Computed values

When D022 titanium trialuminide is calculated with DFT-PBEsol (remark: without LO-TO splitting), the maximum zone-center phonon frequency (no LO-TO splitting) is 350 1/cm. We ran PET-OMAD-S (machine-learned potential) on LuZnSn [F-43m] and found that its longitudinal sound velocity v_l (polycrystalline) is 3.090 km s⁻¹, its transverse sound velocity v_t of the polycrystalline aggregate is 1.326 km s⁻¹ and its Debye temperature from elastic constants is 158.2 K. We ran DFT-PBEsol on Hf2Au [I4/mmm] and found that its mass density is 15.46 g cm⁻³, its average nearest-neighbor distance is 2.941 Å, its unit cell dimension a is 3.210 Å, its c-axis length is 11.55 Å and its mean bond length between the Au site and its 12 nearest neighbours is 3.031 Å. As measured, it has a = 3.231, c = 11.606 Å (X-ray powder diffraction). We ran PET-OMAD-S (machine-learned potential) on KTlO2 [R-3m] (remark: without LO-TO splitting) and found that its maximum zone-center phonon frequency (no LO-TO splitting) is 412 1/cm. When elpasolite cesium sodium yttrium fluoride is calculated with DFT-PBEsol, the Poisson's ratio (Hill) is 0.270, the longitudinal sound velocity v_l (polycrystalline) is 3.750 km s⁻¹, the transverse sound velocity v_t of the polycrystalline aggregate is 2.104 km s⁻¹ and the Debye temperature from elastic constants is 265.0 K. We ran PET-OMAD-S (machine-learned potential) on w-boron nitride and found that its mean phonon thermal conductivity κ_ph at a temperature of 300 K is 671.2 W/mK, its κ_ph(300 K) perpendicular to the c axis is 690.6 W/mK, its c-axis κ_lat at 300 K is 632.3 W/mK and its directionally averaged lattice thermal conductivity at 300 K without isotope scattering is 1177 W/mK. In experiments on BN (P63/mmc), the thermal conductivity is 3.3 W/(m K) (along c, 295 K, thermoreflectance). In experiments on BN (hexagonal, P63/mmc), the thermal conductivity is 400 W/(m K) (in the basal plane). In experiments on BN (zinc blende, F-43m), the thermal conductivity is 7.4 W/(cm K) (300 K, highest experimentally achieved). We ran DFT-PBEsol on ordered Ge0.5Si0.5C [P-4m2] and found that its Debye temperature from elastic constants is 880.3 K. We ran DFT-PBEsol on TiMoGe [P3m1] and found that its electronic DOS in a window of about ±0.2 eV centered on the Fermi energy is 0.680 states/eV per atom, its mean Fermi speed is 2.778 10⁵ m/s, its polycrystalline shear modulus in the Voigt-Reuss-Hill approximation is 24.85 GPa, its aggregate Young's modulus Y (VRH) is 70.78 GPa, its stiffness matrix element C11 is 197.5 GPa and its stiffness matrix element C12 is 123.4 GPa. We ran DFT-PBEsol on yttrium nickel borocarbide [I4/mmm] and found that its electronic DOS in a window of about ±0.2 eV centered on the Fermi energy is 0.462 states/eV per atom, its Drude ħω_p (rms average over x, y and z) is 4.582 eV, its in-plane Drude plasma frequency is 4.773 eV, its c-axis Drude plasma frequency is 4.173 eV, its direction-averaged ρλ is 10.13 10⁻¹⁶ Ω m² and its resistivity–mean free path product in the basal plane is 9.325 10⁻¹⁶ Ω m². Experimentally, it has a plasma energy of 4.25 eV (reflectance and EELS) and a plasma energy of 4.25 eV (by reflectance and electron energy loss). When Ga4P3As [P-4m2] is calculated with DFT-PBEsol, the enthalpy of formation is -0.38 eV per atom. We ran DFT (LDA) on aluminum nitride (under biaxial strain of -2% in the (0001) plane) and found that its hole effective mass m_h* harmonically averaged over directions is 0.873 m0. We ran DFT-PBEsol on PbSnSeTe [R3m] and found that its incompressibility is 50 GPa. When L12 YPt3 [Pm-3m] is calculated with PET-MAD-S 1.6 (machine-learned potential), the volume is 17.3 Å^3/atom. In experiments on YPt3 (Pm-3m), the volume is 16.93 Å³/atom (diffraction). We ran DFT-r2SCAN on 211 MAX phase Nb2AlC and found that its enthalpy of formation is -0.63 eV per atom. When gallium arsenide (at 2 gigapascals) is calculated with DFT-PBEsol, the stiffness matrix element C44 is 57.24 GPa, the Poisson's ratio (Hill) is 0.263, the longitudinal sound velocity v_l (polycrystalline) is 5.033 km s⁻¹, the transverse sound velocity v_t of the polycrystalline aggregate is 2.853 km s⁻¹ and the Debye temperature from elastic constants is 336.7 K. In the lab, GaAs (F-43m) at ambient pressure shows a longitudinal speed of sound of 5.15 km/s (acoustic velocity for backward Brillouin scattering) and a transverse speed of sound of 3.35 km/s (single crystal, 300 K, piezoelectrically active shear mode). In the lab, GaAs (cubic, F-43m) at ambient pressure shows a Debye temperature of 344 K. In the lab, GaAs (sphalerite, F-43m) at ambient pressure shows a Poisson's ratio of 0.29. In the lab, GaAs (zincblende, F-43m) at ambient pressure shows a C44 of 59.4 GPa (single crystal, pure). We ran HSE06@PBE on PbFCl-type BaFCl (at 6 gigapascals) and found that its computed smallest valence-to-conduction band gap at the same k-point is 6.609 eV.